Compound, Space group, System, Method, Remark, Result, measured
"20 µm of 3C-AlGaN2, doped to 2.8e16 cm⁻³", -, -, Quantum ESPRESSO (PBE), -, breakdown voltage 662 V; log10 of the tunnelling current at breakdown -4.91 A/cm²; electrons' drift velocity at breakdown 0.976 10⁷ cm/s; holes' ionisation threshold 3.75 eV, -
A-type NiSi2 contact on silicon doped to 2.5 × 10²⁰ cm⁻³, -, -, PBEsol interface lineup with HSE06 bulk band edges including spin-orbit coupling, -, electron barrier 0.605 eV, -
La3Fe2Si2Se, I4/mmm, -, r2SCAN meta-GGA, -, net moment 0.0 μB per atom, -
Mg2ScAlO5, P63/mmc, -, r2SCAN meta-GGA, -, density 3.37 g/cm³; energy above competing phases 56 meV/atom; cohesive energy 6.08 eV/atom, -
CrB-type VB, Cmcm, (130) slab, r2SCAN meta-GGA, -, work function 4.7 eV, -
LiTa2CS2, P-3m1, -, r2SCAN meta-GGA, -, density 8.61 g/cm³; energy above competing phases 27 meV/atom; cohesive energy 6.34 eV/atom; states at Fermi level 0.20 per eV per atom, -
NpAuPb, F-43m, -, r2SCAN meta-GGA, -, computed band gap 0.0 eV, -
"Cu2O with K impurities at 10^19 cm⁻³, grown at 450 °C under conditions corresponding to 0.5 on a scale from anion-poor (0) to anion-rich (1)", -, -, VASP (PBEsol), an upper limit, log10 of the compensating charge per cm³ 12, -
Os2P, Fm-3m, -, DFT (PBE), -, volume 15 Å³ per atom, -
CaAuAs, P6_3/mmc, -, r2SCAN+rVV10, -, energy of formation -1.0 eV per atom, -
Ba2Si, Pnma, (011) slab, DFT (PBE), -, surface energy 0.4 J/m², -
InGeI3, Pna2_1, -, HSE06 hybrid DFT, -, computed band gap 2.1 eV, -
LaAu, Cmcm, -, DFT (PBEsol), -, computed band gap 0.0 eV, -
TbNi2As2, Pnma, -, r2SCAN meta-GGA, 4f levels left out, computed band gap 0.0 eV, -
delafossite AgScO2, R-3m, -, r2SCAN meta-GGA, -, net moment 0.0 μB per atom, -
demicheleite-(Cl) (BiSCl), Pnma, -, r2SCAN+rVV10, -, density 5.95 g/cm³; energy above competing phases -36 meV/atom; cohesive energy 3.14 eV/atom, "density 6.04 g/cm³ (298 K, X-ray)"
FeAsO4, C222_1, -, "a learned potential, on a structure that the potential relaxed and DFT didn't", -, "volume by a learned potential, on a structure that it relaxed and DFT didn't 15.59 Å³ per atom; formation energy by a learned potential, on a structure that it relaxed and DFT didn't -1.528 eV per atom; energy above rivals by a learned potential, on a structure that it relaxed and DFT didn't 55 meV per atom", "FeAsO4 (P21/c): volume 12.36 Å³/atom (diffraction), formation enthalpy -899 kJ/mol (298.15 K, calorimetry)"
Rb2B9C2N7, Cmcm, -, r2SCAN meta-GGA, -, volume 14 Å³ per atom, -
ZrGe2N4, R-3m, -, HSE06 hybrid DFT, -, computed band gap 2.4 eV, -
Ba5NiPd3Cu, P6_3mc, -, r2SCAN meta-GGA, -, density 6.19 g/cm³; cohesive energy 3.44 eV/atom; states at Fermi level 0.44 per eV per atom, -
ordered GaSb0.25As0.75, I-42m, -, r2SCAN+rVV10, -, energy of formation -0.4 eV per atom, -
HgSn7F32, P4/mmm, -, optB86b-vdW, -, energy of formation -2.3 eV per atom, -
MgHg2CdS4, P-4m2, -, r2SCAN meta-GGA, -, net moment 0.0 μB per atom, -
Ni3Be, Pm-3m, -, DFT (PBE), -, density 7.59 g/cm³; energy above competing phases 72 meV/atom; cohesive energy 4.66 eV/atom; states at Fermi level 0.80 per eV per atom, -
ThSi2, P6/mmm, (21-30) slab, r2SCAN+rVV10, -, work function 4.0 eV, -
AgSb2Te4, R3m, -, r2SCAN+rVV10, -, density 6.96 g/cm³; cohesive energy 2.73 eV/atom; states at Fermi level 0.557 per eV per atom, -
IrInSn, P4/nmm, -, DFT (PBEsol), -, energy of formation -0.2 eV per atom, -
BeGa2O4, P21/m, -, r2SCAN meta-GGA, -, energy of formation -2.3 eV per atom, -
"TiN: the TiN(001) surface with 2 O and 1 H added, and 1 N removed, structure 5b3687", -, -, our DFT code (PBEsol), -, energy from the start 0.39 eV, -
TlAlO2, C222_1, -, HSE06 hybrid DFT, -, computed least direct gap 3.80 eV; density 6.04 g/cm³; energy above competing phases 115 meV/atom, -
BaYAu2Ge2, P-6m2, -, DFT (PBE), -, volume 25 Å³ per atom, -
KBICl3, P2_1, -, r2SCAN meta-GGA, -, volume 30 Å³ per atom, -